WSSe [Cm], +3% uniaxial strain along [010]; GW (G0W0 from PBE); theoretical VBM–CBM gap: 1.2 eV [lab value: WSSe (P3m1): optical gap 1.84 eV (film, 1 layer, photoluminescence band centre)]
HgZn₄S₃Se₂ [Cm]; PET-MAD-S 1.6 (machine-learned potential); bulk modulus B: 64 GPa
Co₄Ni₃Cu [Pmmm], +1.5% uniaxial strain along [010]; PET-OMat-S (machine-learned potential); mean atomic volume: 11 Å³ per atom
ordered Sn₀.₂₅Ge₀.₇₅ [P3m1], +3% shear strain between [1-100] and [0001]; PBE; average DOS within approximately ±0.2 eV of the Fermi level: 0.086 states/eV per atom; strain energy: 2.139 meV atom⁻¹; σ_shear: 0.847 GPa
InGaPAs [P3m1], +5.4% shear strain between [1-100] and [11-20]; PBE0 (remark: doubtful: the step to a band edge, which was taken from another method's bands, may not hold here); theoretical VBM–CBM gap: 0.6 eV
Ba₂CoVO₆ [Pmm2]; r²SCAN; net magnetic moment μ: 0.3 μB/atom
HgZnSbI [P3m1]; PBE+D3(BJ); calculated density: 6.424 g/cm^3; mean nearest-neighbour distance: 2.721 Å; cell parameter a: 4.482 Å; cell length c: 7.647 Å; ⟨d_NN⟩ (Sb site, 4-fold coordination): 2.625 Å
PbFCl-type YOCl; HSE06; theoretical VBM–CBM gap: 6.6 eV